{"formula": "ordered Hg0.2Mg0.8S0.6Se0.4", "sg": "Imm2, no. 44", "xc": "DFT-r2SCAN", "density [g/cm³]": 3.718, "mean distance to the nearest neighbour [Å]": 2.499, "lattice constant a [Å]": 4.131, "lattice constant b [Å]": 4.132, "lattice constant c [Å]": 28.88, "mean distance from the Mg site to its 4 nearest neighbours [Å]": 2.510}
{"formula": "ordered VSe0.25S0.75Te", "sg": "Cm, no. 8", "xc": "SevenNet-l3i5 (machine-learned potential)", "remark": "doubtful: it includes the strain energy of another functional's geometry", "energy of formation [eV/atom]": -0.6}
{"formula": "Ti2VReS8", "sg": "Imm2, no. 44", "xc": "r2SCAN+D3(BJ)", "bulk modulus [GPa]": 53}
{"formula": "V10CuAu", "sg": "C2/m, no. 12", "case": "+4.5% shear deformation between [010] and [100]", "xc": "mBEEF", "density of states within about 0.4 eV of the Fermi level [states/eV per atom]": 1.044}
{"formula": "ordered Cd0.4Zn0.6Te0.1S0.3Se0.6", "sg": "Pm, no. 6", "xc": "MACE-MPA-0 (machine-learned potential)", "energy of formation [eV/atom]": -0.7}
{"formula": "Mn2N", "sg": "P63/mmc", "xc": "DFT-PBEsol", "density of states within about 0.2 eV of the Fermi level [states/eV per atom]": 0.853, "shear modulus (Hill average) [GPa]": 206.1, "Young's modulus (Hill average) [GPa]": 517.5, "elastic constant C11 [GPa]": 623.3, "elastic constant C12 [GPa]": 175.8, "elastic constant C13 [GPa]": 216.0}
{"formula": "L12 TiPd3", "sg": "Pm-3m", "case": "-1.2% uniaxial strain along [111]", "measured": "unstrained TiPd3 (Pm-3m): volume = 13.94 Å³/atom (diffraction)", "xc": "EAM (force field)", "volume [Å³/atom]": 16}
{"formula": "PbMn2Cl6", "sg": "P-31m, no. 162", "case": "+1% strain applied along the [0001] axis", "xc": "DFT-HSE06", "calculated band gap [eV]": 4.1}
{"formula": "TaP", "sg": "I41md, no. 109", "measured": "band gap = 0 eV (metallic, no gap)", "xc": "HISS+SOC", "calculated band gap [eV]": 0.0}
{"formula": "HfSiSe", "sg": "P4/nmm", "case": "+2% biaxial strain in the (100) plane", "xc": "DFT-r2SCAN", "mean in-plane stress, positive in tension [GPa]": 3.308}
{"formula": "Ca2Ni3PdGe2P2", "sg": "C2", "xc": "DFT-PBEsol", "volume [Å³/atom]": 16}
{"formula": "CoTi2Se4", "sg": "C2/m, no. 12", "xc": "DFT-PBEsol", "density [g/cm³]": 6.483, "mean distance to the nearest neighbour [Å]": 2.439, "lattice constant a [Å]": 12.90, "lattice constant b [Å]": 3.494, "lattice constant c [Å]": 5.999, "β of the conventional cell [°]": 116.9}
{"formula": "TaTi3Bi2P2", "sg": "P3m1, no. 156", "xc": "DFT-HSE06", "calculated band gap [eV]": 0.0}
{"formula": "Ca2UCdO6", "sg": "Fm-3m, no. 225", "xc": "MACE-MPA-0 (machine-learned potential)", "remark": "without LO-TO splitting", "top optical phonon [cm-1]": 771}
{"formula": "ZrNbGe", "sg": "I4/mmm, no. 139", "xc": "MACE-MPA-0 (machine-learned potential)", "lowest optical phonon at the zone centre (negative if imaginary) [cm⁻¹]": 101.8}
{"formula": "KBiZr2O6", "sg": "R3, no. 146", "xc": "optB88-vdW", "calculated smallest direct gap [eV]": 3.166}
{"formula": "MnRh2Cd4", "sg": "P4/mmm, no. 123", "case": "in the unit cell of MnRh2Ga4", "xc": "DFT-r2SCAN", "net moment [μB/atom]": 0.0}
{"formula": "HfPdCu", "sg": "I4mm, no. 107", "xc": "HISS", "density of states within about 0.2 eV of the Fermi level [states/eV per atom]": 0.264, "mean Fermi velocity [10⁵ m/s]": 7.000}
{"formula": "MgHgS2", "sg": "Cm", "case": "-1% biaxial strain in the (001) plane", "xc": "DFT-PBEsol", "energy relative to the unstrained cell [meV/atom]": 0.967, "mean in-plane stress, positive in tension [GPa]": -0.627}
{"formula": "Na2TiN2", "sg": "P-3m1, no. 164", "xc": "r2SCAN+SOC", "energy of formation [eV/atom]": -0.7}
{"formula": "Mg2SnSe4", "sg": "Fd-3m, no. 227", "xc": "DFT-r2SCAN", "energy of formation [eV/atom]": -1.0}
{"formula": "In5AlP5As", "sg": "P3m1, no. 156", "xc": "DFT-PBEsol", "energy of formation [eV/atom]": -0.2}
{"formula": "Ba2CdOsO6", "sg": "Fm-3m", "xc": "DFT (LDA)", "density of states within about 0.2 eV of the Fermi level [states/eV per atom]": 0.592, "spin polarisation near the Fermi level [%]": 63.52, "largest spin moment on one atom [μB]": 0.914}
{"formula": "CsKTeF6", "sg": "P312, no. 149", "case": "+2.4% shear deformation between [0001] and [11-20]", "xc": "DFT-PBEsol", "onset of strong absorption (10 per μm) [eV]": 4.297, "reflectance at 589 nm [%]": 5.592, "refractive index at 589 nm": 1.619, "extinction coefficient at 589 nm": 0.000, "refractive index at 193 nm": 1.638, "extinction coefficient at 193 nm": 0.001}
{"formula": "MnPt6In", "sg": "P4/mmm, no. 123", "xc": "PET-OMat-S (machine-learned potential)", "volume [Å³/atom]": 16}
{"formula": "Ag3InGa2Se6", "sg": "C2/m", "case": "+4.5% uniaxial strain along [100]", "xc": "DFT-HSE06", "remark": "doubtful", "calculated band gap [eV]": 0.5}
{"formula": "InSc2Al4N7", "sg": "R3m", "case": "+1% biaxial strain in the (0001) plane", "xc": "BEEF-vdW", "calculated band gap [eV]": 1.7}
{"formula": "alpha-Na2UO4", "case": "+1.5% shear deformation between [010] and [100]", "xc": "r2SCAN+D4", "calculated smallest direct gap [eV]": 2.148}
{"formula": "CoIrNiSi6", "sg": "P3m1, no. 156", "xc": "DFT-r2SCAN", "volume [Å³/atom]": 14}
{"formula": "ordered In0.5Al0.5N", "sg": "P3m1, no. 156", "xc": "DFT-r2SCAN", "volume [Å³/atom]": 13}
{"formula": "Pt7Pd", "sg": "Fm-3m, no. 225", "case": "3 GPa", "xc": "DFT-PBEsol", "density of states within about 0.2 eV of the Fermi level [states/eV per atom]": 1.792}
{"formula": "TlYbO2", "sg": "R-3m, no. 166", "xc": "DFT-HSE06", "remark": "4f levels left out", "calculated smallest direct gap [eV]": 2.186}